First-principles data

InBi (F-43m) was studied in PBE+D3(BJ), where its average volume per atom equals 38.2 Å³ per atom. Measurements on InBi (P4/nmm) find a volume of 29.88 Å³/atom (diffraction).